GeSeSnTe in Pm, #6 | r²SCAN+rVV10 | lattice constant a: 4.721 Å | lattice constant b: 4.106 Å | lattice constant c: 11.58 Å | density: 5.888 g/cm³ | mean distance to the nearest neighbour: 2.702 Å | β of the conventional cell: 90.31 °
NbSeTe, atomically thin sheet, 2L, parallel, top-layer Se over bottom-layer Te | PBE+D3(BJ) | lattice constant a: 3.527 Å | mean distance to the nearest neighbour: 2.658 Å | height between the outermost atoms: 10.58 Å | spacing of the two layers' centres: 7.061 Å
Ga2NP in P3m1, #156 | PBE | lattice constant a: 3.554 Å | lattice constant c: 5.902 Å | density: 4.744 g/cm³ | mean distance to the nearest neighbour: 2.089 Å | mean distance from Ga to its nearest neighbour: 2.052 Å
gallium selenide, atomically thin sheet, 2L, parallel, top-layer Se over bottom-layer Ga | PBE+D3(BJ) | lattice constant a: 3.771 Å | mean distance to the nearest neighbour: 2.462 Å | height between the outermost atoms: 12.77 Å | spacing of the two layers' centres: 7.954 Å
A15 NiV3 | PBEsol | lattice constant a: 4.621 Å | density: 7.119 g/cm³ | mean distance to the nearest neighbour: 2.379 Å | mean distance from Ni to its 12 nearest neighbours: 2.583 Å [experimental value: a = 4.7 Å (Cr3Si type)]
Co6MoW in P-6m2, #187 | PBE | lattice constant a: 5.103 Å | lattice constant c: 4.087 Å | density: 11.41 g/cm³ | mean distance to the nearest neighbour: 2.496 Å | mean distance from Co to its 12 nearest neighbours: 2.531 Å
PtSe2, sheet, two layers, parallel, Se over Se | PBE+D3(BJ) | lattice constant a: 3.707 Å | mean distance to the nearest neighbour: 2.516 Å | height between the outermost atoms: 8.822 Å | spacing of the two layers' centres: 6.174 Å
bismuth telluride, atomically thin sheet | PBE+D3(BJ) | lattice constant a: 4.339 Å | mean distance to the nearest neighbour: 3.089 Å | height between the outermost atoms: 7.578 Å
BiScSe2Te, atomically thin sheet, bilayer, parallel stacking, Te above subsurface Se | PBE+D3(BJ) | lattice constant a: 4.045 Å | mean distance to the nearest neighbour: 2.825 Å | height between the outermost atoms: 16.52 Å | spacing of the two layers' centres: 9.744 Å
Se2SnZn, atomically thin sheet, parallel bilayer, Se-on-Se stacking | PBE+D3(BJ) | lattice constant a: 3.991 Å | mean distance to the nearest neighbour: 2.562 Å | height between the outermost atoms: 13.42 Å | spacing of the two layers' centres: 8.526 Å
GePbSe2Te, atomically thin sheet, 2L, parallel, top-layer Se over bottom-layer Te | rVV10 | lattice constant a: 4.002 Å | mean distance to the nearest neighbour: 2.832 Å | height between the outermost atoms: 17.69 Å | spacing of the two layers' centres: 9.990 Å
CdSeSiTe2, atomically thin sheet, two monolayers stacked with a 180° twist, tellurium above silicon | rev-vdW-DF2 | lattice constant a: 3.820 Å | mean distance to the nearest neighbour: 2.780 Å | height between the outermost atoms: 17.22 Å | spacing of the two layers' centres: 10.33 Å
BaCaNb2O6 in Amm2, #38 | r2SCAN | lattice constant a: 8.098 Å | lattice constant b: 5.714 Å | lattice constant c: 5.751 Å | density: 5.732 g/cm³ | mean distance to the nearest neighbour: 2.150 Å | mean distance from Nb to its 6 nearest neighbours: 2.026 Å
CuS2Ta in P63mc, #186 | PBE | lattice constant a: 3.376 Å | lattice constant c: 13.34 Å | density: 7.787 g/cm³ | mean distance to the nearest neighbour: 2.314 Å | mean distance from Cu to its 4 nearest neighbours: 2.315 Å
Tl2Ga2SSe3 in P3m1 | PBE+D3(BJ) | lattice constant a: 3.905 Å | lattice constant c: 16.12 Å | density: 6.375 g/cm³ | mean distance to the nearest neighbour: 2.572 Å | mean distance from Ga to its 4 nearest neighbours: 2.542 Å
lanthanum digermanide in P6/mmm, #191 | LDA | lattice constant a: 4.363 Å | lattice constant c: 4.129 Å | density: 6.934 g/cm³ | mean distance to the nearest neighbour: 2.765 Å | mean distance from La to its 12 nearest neighbours: 3.257 Å [experimental value: LaGe2 (α-ThSi2 type, I41/amd): density = 7.059 g/cm³ (pycnometric)]
gallium antimonide, atomically thin sheet, 2L, parallel, top-layer Sb over bottom-layer Ga | r²SCAN+D3(BJ) | lattice constant a: 3.483 Å | mean distance to the nearest neighbour: 2.751 Å | height between the outermost atoms: 15.05 Å | spacing of the two layers' centres: 9.333 Å
SrPbPI, sheet, two layers, turned 180°, Pb over P | rev-vdW-DF2 | lattice constant a: 4.293 Å | mean distance to the nearest neighbour: 2.997 Å | height between the outermost atoms: 13.78 Å | spacing of the two layers' centres: 8.508 Å
GePt2SiTi2 in P-4m2, #115 | PBE | lattice constant a: 4.202 Å | lattice constant c: 5.948 Å | density: 9.276 g/cm³ | mean distance to the nearest neighbour: 2.566 Å | mean distance from Pt to its 8 nearest neighbours: 2.574 Å
BiSbTe3, atomically thin sheet, double layer, interlayer rotation 180°, Te over a subsurface Te site | PBE+D3(BJ) | lattice constant a: 4.287 Å | mean distance to the nearest neighbour: 3.049 Å | height between the outermost atoms: 17.77 Å | spacing of the two layers' centres: 10.28 Å
BaNi2P2 in I4/mmm, #139 | PBE | lattice constant a: 3.953 Å | lattice constant c: 11.97 Å | density: 5.622 g/cm³ | mean distance to the nearest neighbour: 2.480 Å | mean distance from P to its 4 nearest neighbours: 2.254 Å [experimental value: a = 3.947, c = 11.82 Å]
Al4MnNi3 in P4/mmm, #123 | PBEsol | lattice constant a: 2.818 Å | lattice constant c: 12.03 Å | density: 5.893 g/cm³ | mean distance to the nearest neighbour: 2.484 Å | mean distance from Al to its 8 nearest neighbours: 2.497 Å
Hf2O8SiSn in I-4m2, #119 | r2SCAN | lattice constant a: 6.679 Å | lattice constant c: 6.377 Å | density: 7.376 g/cm³ | mean distance to the nearest neighbour: 1.834 Å | mean distance from Hf to its 4 nearest neighbours: 2.111 Å
AsGa3Sb2 in P3m1, #156 | PBE | lattice constant a: 4.292 Å | lattice constant c: 10.50 Å | density: 5.229 g/cm³ | mean distance to the nearest neighbour: 2.588 Å | mean distance from Ga to its 4 nearest neighbours: 2.629 Å
chromium diselenide, atomically thin sheet, two monolayers stacked with a 180° twist, selenium above chromium | rVV10 | lattice constant a: 3.497 Å | mean distance to the nearest neighbour: 2.512 Å | height between the outermost atoms: 8.990 Å | spacing of the two layers' centres: 5.998 Å
hafnium diselenide, atomically thin sheet, double layer, interlayer rotation 180°, Se over a subsurface Se site | PBE+D3(BJ) | lattice constant a: 3.724 Å | mean distance to the nearest neighbour: 2.670 Å | height between the outermost atoms: 9.360 Å | spacing of the two layers' centres: 6.194 Å
tungsten ditelluride, atomically thin sheet, 2L, parallel, top-layer Te over bottom-layer W | rev-vdW-DF2 | lattice constant a: 3.537 Å | mean distance to the nearest neighbour: 2.735 Å | height between the outermost atoms: 10.74 Å | spacing of the two layers' centres: 7.105 Å
Bi2MnTe4, atomically thin sheet, 2L, parallel, top-layer Te over bottom-layer Bi | PBE+D3(BJ) | lattice constant a: 4.261 Å | mean distance to the nearest neighbour: 2.968 Å | height between the outermost atoms: 24.68 Å | spacing of the two layers' centres: 13.83 Å
HfSeTe, sheet | PBE+D3(BJ) | lattice constant a: 3.818 Å | mean distance to the nearest neighbour: 2.740 Å | height between the outermost atoms: 3.368 Å
SbScSeTe2, atomically thin sheet, bilayer, twist angle 180°, Se above subsurface Te | PBE+D3(BJ) | lattice constant a: 4.084 Å | mean distance to the nearest neighbour: 2.846 Å | height between the outermost atoms: 16.97 Å | spacing of the two layers' centres: 9.962 Å
gallium telluride, atomically thin sheet, parallel bilayer, Te-on-Te stacking | PBE+D3(BJ) | lattice constant a: 4.073 Å | mean distance to the nearest neighbour: 2.561 Å | height between the outermost atoms: 14.11 Å | spacing of the two layers' centres: 9.097 Å
Al2NP in P3m1 | PBE | lattice constant a: 3.486 Å | lattice constant c: 5.797 Å | density: 2.694 g/cm³ | mean distance to the nearest neighbour: 2.037 Å | mean distance from Al to its nearest neighbour: 1.989 Å